DFT results

(11-20)-oriented ordered In<sub>0.4</sub>Ga<sub>0.6</sub>As<sub>0.8</sub>Sb<sub>0.2</sub> surface in R3m, No. 160, thickness t = 4.2 Å
functional: r2SCAN
computed lowest direct band-gap energy E<sub>dir</sub>: 1.905 eV

ZrOS in P213
functional: MACE-MPA-0 (machine-learned potential)
Hill shear modulus: 51.79 GPa
Hill Young's modulus E<sub>H</sub>: 138.3 GPa
elastic stiffness coefficient c<sub>11</sub>: 204.1 GPa
elastic stiffness coefficient c<sub>12</sub>: 108.3 GPa
elastic stiffness coefficient c<sub>44</sub>: 54.57 GPa
Hill-averaged Poisson ratio: 0.336

VPt<sub>2</sub>, (001) surface slab, ~13 Å thick
functional: r2SCAN+rVV10
workfunction: 5.32 eV

(1 0 1)-oriented Li<sub>4</sub>WO<sub>4</sub> surface in I4/m, No. 87, thickness t = 5.8 Å
functional: PBEsol
avg. NN distance r<sub>NN</sub>: 1.905 Å
extent of the slab's atomic coordinates along the surface normal: 4.877 Å
minimum distance between any two atoms: 1.868 Å

(0 1 0)-oriented Na<sub>6</sub>ZnSn<sub>2</sub> surface in C2/m, No. 12, thickness t = 10.9 Å
functional: PET-OMat-S (machine-learned potential)
surface formation energy: 0.32 J/m2

zinc blende AlP in F-43m, No. 216
functional: PW91
computed VBM–CBM gap: 1.62 eV
observed: band gap 2.45 eV (zincblende, 298 K, indirect)

YAuGe in P63mc, (11-20) surface, 8.8 Å film
functional: PET-OMat-S (machine-learned potential)
surface formation energy: 1.16 J/m2

WMo3S8 in Cm, sheet, 2 layers
functional: r2SCAN+D3(BJ)
remark: doubtful
IP: 5.57 eV

ordered Zr<sub>0.5</sub>Ti<sub>0.5</sub>SSe in P3m1, No. 156, Cl<sub>Se</sub> center (next to 3 Zr), (0001)-oriented, in-plane biaxial strain of -3%, 1 of 8 sites doped
functional: GFN1-xTB (tight binding)
computed HOMO-LUMO gap: 0.000 eV

α-Sn in Fd-3m
functional: PBE
volume: 36.9 A^3/atom
observed: volume 34.19 Å³/atom (diffraction)

(3 1 1)-oriented fcc Mg surface, thickness t = 9.5 Å
functional: r2SCAN+D4
N(E) within ~0.2 eV of E<sub>F</sub>: 0.484 states/eV per atom

Cd<sub>4</sub>SO<sub>3</sub> in Pm-3m, No. 221
functional: MACE-MPA-0 (machine-learned potential)
volume: 15.3 A^3/atom

InTe in R3m, sheet, 3 layers
functional: r2SCAN+D3(BJ)
computed VBM–CBM gap: 1.01 eV
observed: InTe (P63/mmc): band gap 2.1 eV (film, 1 layer, scanning tunnelling spectroscopy)

Si<sub>3</sub>H, isolated sheet, Cl substitution at the outermost H sites
functional: WC
IP: 5.59 eV

Na<sub>3</sub>InCo<sub>2</sub>O<sub>6</sub> in C2/m, No. 12
functional: PET-OMat-S (machine-learned potential)
transverse sound velocity v<sub>t</sub> of the polycrystalline aggregate: 3.605 km s⁻¹
elastic-constant Debye temperature T<sub>D</sub>: 539.1 K

ordered Sn<sub>0.25</sub>Ge<sub>0.75</sub>O<sub>2</sub> in C2/m, No. 12
functional: PBEsol
volume: 10.1 A^3/atom

NbMoS<sub>4</sub> in Cm, No. 8, isolated sheet, 2L
functional: LDA
workfunction: 6.31 eV

2H-SnS2 in P-3m1, sheet, 3 layers
functional: r2SCAN+D3(BJ)
cleaving energy: 0.29 J/m2

(0 1 0)-oriented ordered Ga<sub>1.5</sub>Al<sub>0.5</sub>S<sub>3</sub> surface in Cm, No. 8, thickness t = 5.5 Å
functional: PBE+D3
remark: doubtful: it includes the strain energy of another functional's geometry
surface formation energy: 0.41 J/m2

(1 0 0)-oriented Ga<sub>2</sub>AlNP<sub>2</sub> surface in Imm2, No. 44, thickness t = 7.2 Å
functional: HSE06@PBE
electron affinity χ: 4.29 eV

Mg2PBr in Cm, Se substituting for P, under -3% of biaxial strain in the (11-20) plane (on the ordered crystal's own axes), 11.1% Se
functional: PBE
lattice constant a: 7.197 Å
b-axis lattice constant: 4.403 Å
c lattice constant: 7.330 Å
doped-site bond distance d<sub>avg</sub>, averaged over the 4 nearest neighbours: 2.598 Å
relative change in volume per atom: 0.684 %

TiWC2 in R-3m
functional: r2SCAN
N(E) within ~0.4 eV of E<sub>F</sub>: 0.302 states/eV per atom

Li<sub>2</sub>TiO<sub>3</sub> in C2/c, No. 15
functional: MACE-MPA-0 (machine-learned potential)
volume: 9.0 A^3/atom

C<sub>2</sub>Si in P3m1, No. 156, neutral Vac<sub>C</sub> center (site 1 of 4), -1.2% biaxial strain in the (0001) plane (cubic {111}), 24-atom supercell, Si-rich conditions
functional: PBE
formation energy E<sub>f</sub>: 1.83 eV